Computed values

## cubic CdS (F4̄3m, No. 216), [110] axis strained by +3%, remaining dimensions unchanged
PBE0 results
computed E_g: 2.51 eV
experiment: unstrained CdS (cubic, F-43m): band gap = 2.41 eV

## LiMgFeO₃ (Imm2, No. 44)
LMBJ results
computed E_g: 2.61 eV

## BaLuAgS₃ (Cmcm, No. 63)
DFT (PBEsol) results
computed E_g: 1.45 eV

## LaInS₂ (R3̄m, No. 166)
HSE06 hybrid DFT results
computed E_g: 2.18 eV

## Nb₆PdPt (Pm3̄, No. 200)
revTPSS results
computed E_g: 0.00 eV

## InGa3N4 (R3m), on the lattice of InAl3N4
HSE06 hybrid DFT results
computed E_g: 1.96 eV
experiment: In0.25Ga0.75N (alloy, wurtzite, P63mc): band gap = 2.71 eV (film, spectroscopic ellipsometry)

## WTiSn₂Se₈ (C2/m, No. 12), constrained to the WTiSn₂S₈ lattice
HSE06 hybrid DFT results
computed E_g: 0.00 eV

## SnSSe, 2D sheet
HSE06@PBE results
computed E_g: 1.70 eV

## MgInVCl₆ (P312, No. 149)
HSE12s results
computed E_g: 0.00 eV

## Sc3HfN4 (Cmmm), -1% uniaxial strain along [001]
optB88-vdW results
computed E_g: 0.00 eV

## BaMnOsO₆ (P312, No. 149)
r2SCAN meta-GGA results
computed E_g: 0.00 eV

## β-USi2 (P6/mmm), +2% biaxial strain in the (10-10) plane
DFT (PBEsol) results
computed E_g: 0.00 eV